DFT results

InPtLaSi2 (Pmm2, No. 25), point defect Ge(Si) (site 3 of 4), with 25% germanium
functional: rev-vdW-DF2
D(E) averaged from about 0.4 eV below to about 0.4 eV above EF: 0.352 states/eV per atom

Zr2TaC2N (I4/mmm), (001) surface, 20.5 Å film
functional: GGA-PBEsol
D(E) averaged from about 0.2 eV below to about 0.2 eV above EF: 0.292 states/eV per atom

alpha′-InAg3(1 1 1) surface (Pm-3m, No. 221), thickness t = 7.2 Å
functional: GGA-PBEsol
remark: doubtful
D(E) averaged from about 0.2 eV below to about 0.2 eV above EF: 0.498 states/eV per atom

Mo3W2Nb(1 0 0) surface (C2/m, No. 12), thickness t = 9.5 Å
functional: r²SCAN
D(E) averaged from about 0.2 eV below to about 0.2 eV above EF: 0.715 states/eV per atom

Mn2Na2AsSb (P4mm, No. 99), point defect P(As), site fraction 1/4
functional: GGA-PBEsol
M_tot per cell: 0.000 μ_B
maximum spin magnetic moment on a single atom: 3.430 μ_B

VTi3ZrN5(1 1 0) surface (I4mm, No. 107), thickness t = 6.5 Å
functional: HSE03
magnetic moment: 0.2 μB per atom

PdPtSn8 (C222), (100) surface, 9.6 Å film
functional: r²SCAN
remark: doubtful: it includes the strain energy of another functional's geometry
surface formation energy: 0.7 J m-2

diopside (CaMgSi2O6) (C2/c)
functional: mBJ
remark: doubtful
harmonic mean of the directional hole effective masses: 2.829 m0

LaAgO2 (P63/mmc), (11-20) surface, 9.6 Å film
functional: PBE+D3(BJ)
E_vac − E_CBM: 1.5 eV

Ti4N4SO (Cm, No. 8)
functional: GGA-PBEsol
avg. distance from O to its 2 NNs: 1.815 Å
avg. distance from S to its 2 NNs: 2.277 Å

TaBGe2 (P3m1, No. 156), point defect Ga(Ge) (7-fold site), site fraction 1/18
functional: LAK
remark: doubtful: it includes the strain energy of another functional's geometry
substitution energy: 0.1 eV

Mg2GaAl3O8 (Cm), neutral O vacancy (site 2 of 8), 28-atom cell, from the pure elements
functional: r²SCAN+D3(BJ)
remark: doubtful: it includes the strain energy of another functional's geometry
formation enthalpy: 7.5 eV

polar orthorhombic ZrO2(1 0 0) surface, thickness t = 7.9 Å
functional: PBE0@PBE
E_vac − E_CBM: 2.7 eV
measured: ZrO2 (phase not stated): electron affinity 2.07 eV

Zn2SSe (R3m), (11-20) surface, 7.9 Å film
functional: GGA-PBE
E_vac − E_CBM: 3.8 eV

Pb6S5Se(1 0 0) surface (C2/m, No. 12), thickness t = 6.4 Å
functional: GGA-PBE
mean NN distance: 2.912 Å
distance between the top and bottom atomic planes of the slab: 4.084 Å
shortest interatomic distance: 2.898 Å

ZrTiO4 (Cm), V substituting for Ti (4-fold site), 16.7% V
functional: r²SCAN
calculated widest DOS gap near the Fermi level EF: 1.674 eV
calculated HOMO-LUMO gap: 0.994 eV
measured: undoped ZrTiO4 (alloy, Pbcn): band gap 3.65 eV (diffuse reflectance at room temperature)

ordered HgS0.5Se0.5(11-20) surface (P3m1, No. 156), thickness t = 6.4 Å
functional: r²SCAN
surface formation energy: 0.2 J m-2

CoPtO2 (R-3m, No. 166)
functional: GGA-PBEsol
D(E) averaged from about 0.2 eV below to about 0.2 eV above EF: 0.163 states/eV per atom

ZrMoN2 (P-6m2), (11-20) surface, 7.5 Å film
functional: LDA
E_vac − EF: 3.6 eV

PtSSe (P21/m)
functional: GFN1-xTB (tight binding)
remark: doubtful: it relaxed to a cell whose proportions differ from the given one's by over 8%
D(E) averaged from about 0.4 eV below to about 0.4 eV above EF: 0.113 states/eV per atom

ZrBr (R-3m, No. 166)
functional: PBE+D3(BJ)
cell volume per atom: 25 Å3/atom
measured: volume 24.86 Å³/atom (diffraction)

LiPdGa2 (Fm-3m), neutral Li vacancy, 32-atom cell
functional: GGA-PBEsol
mean radial displacement of the defect's first coordination shell (positive outward): -0.120 Å
largest displacement of a host atom: 0.120 Å

ordered K0.5Na0.5I (R-3m, No. 166)
functional: PET-OMat-S (machine-learned potential)
shear modulus (VRH average): 6.64 GPa
Hill-averaged Young's modulus: 16.99 GPa
C11: 20.28 GPa
C12: 8.05 GPa
C13: 9.48 GPa
C33: 20.96 GPa

Ga2AlAs2Sb (P3m1)
functional: GGA-PBE
cell volume per atom: 26 Å3/atom